{"formula": "HfO4Si", "sg": "P63mc", "xc": "PET-MAD-S 1.6 (machine-learned potential)", "average volume per atom [Å^3/atom]": 22.9, "measured": "HfO4Si (I41/amd): volume = 10.73 Å³/atom (diffraction)"}
{"formula": "ordered Sc0.75In0.25N", "sg": "C2/m", "case": "-0.75% uniaxial strain parallel to [001]", "xc": "PBE", "average volume per atom [Å^3/atom]": 11.8}
{"formula": "antiperovskite CInSc3", "xc": "PBE", "average volume per atom [Å^3/atom]": 18.9}
{"formula": "trigonal CTi2", "sg": "R-3m", "case": "-1.5% (10-10) biaxial strain", "xc": "PBEsol", "average volume per atom [Å^3/atom]": 12.6}
{"formula": "K4CuAlF8", "sg": "C2/m", "xc": "PET-OMat-S (machine-learned potential)", "average volume per atom [Å^3/atom]": 16.4}
{"formula": "ordered In0.5Ga0.5P", "sg": "R-3m", "xc": "r²SCAN", "average volume per atom [Å^3/atom]": 18.7}
{"formula": "Mg5S3Se2", "sg": "R3m", "xc": "MACE-MPA-0 (machine-learned potential)", "average volume per atom [Å^3/atom]": 24.8}
{"formula": "ordered Ga1.5Al0.5O3", "sg": "R3", "case": "+0.8% (0001) biaxial strain", "xc": "PET-OMAD-S (machine-learned potential)", "average volume per atom [Å^3/atom]": 9.5}
{"formula": "W2Ti2SeSTe6", "sg": "Pm", "case": "-0.75% biaxial strain in the (001) plane", "xc": "rev-vdW-DF2", "average volume per atom [Å^3/atom]": 24.6}
{"formula": "Al2InN5Sc2", "sg": "C2/m", "xc": "PET-OMat-S (machine-learned potential)", "average volume per atom [Å^3/atom]": 10.6}
{"formula": "Si4TiV", "sg": "F222", "xc": "PW91", "average volume per atom [Å^3/atom]": 13.6}
{"formula": "Hf2N4RuTi", "sg": "Pmmm", "case": "external pressure of 6 GPa", "xc": "PBE", "average volume per atom [Å^3/atom]": 10.6}
{"formula": "wurtzite AsIn", "xc": "GFN1-xTB (tight binding)", "average volume per atom [Å^3/atom]": 28.1, "measured": "AsIn (F-43m): volume = 27.79 Å³/atom (diffraction)"}
{"formula": "ordered In0.375Ga0.625N", "sg": "Pm", "case": "+1.5% (001) biaxial strain", "xc": "MACE-MPA-0 (machine-learned potential)", "average volume per atom [Å^3/atom]": 13.4}
{"formula": "Br6K2ScTl", "sg": "Fm-3m", "case": "external pressure of 4 GPa", "xc": "PET-OMat-S (machine-learned potential)", "average volume per atom [Å^3/atom]": 33.5}
{"formula": "Ge4S2SeTe", "sg": "Pm", "xc": "rev-vdW-DF2", "average volume per atom [Å^3/atom]": 23.6}
{"formula": "MoTi", "sg": "Cmmm", "xc": "PBEsol", "average volume per atom [Å^3/atom]": 15.4}
{"formula": "CoAl", "sg": "P63/mmc", "case": "spins ferromagnetic", "xc": "r²SCAN", "remark": "doubtful", "average volume per atom [Å^3/atom]": 12.0}
{"formula": "EuHg2P4", "sg": "Fddd", "xc": "PBE+U", "average volume per atom [Å^3/atom]": 23.7}
{"formula": "cubic BaO3Zr", "sg": "Pm-3m", "case": "-1% uniaxial strain parallel to [111]", "xc": "RPBE", "average volume per atom [Å^3/atom]": 15.4, "measured": "unstrained BaO3Zr (Pm-3m): volume = 14.73 Å³/atom (diffraction)"}
{"formula": "AlLa2PtSn2", "sg": "Imm2", "case": "+0.8% (001) biaxial strain", "xc": "rev-vdW-DF2", "average volume per atom [Å^3/atom]": 27.3}
{"formula": "C15 Bi2K", "xc": "PET-OMat-S (machine-learned potential)", "average volume per atom [Å^3/atom]": 36.8}
{"formula": "HfO8Si2Zr", "sg": "Pmmm", "xc": "r2SCAN+rVV10", "average volume per atom [Å^3/atom]": 10.4}
{"formula": "ScNbO4", "sg": "P-4m2", "case": "at 3 GPa", "xc": "PBE", "average volume per atom [Å^3/atom]": 10.7}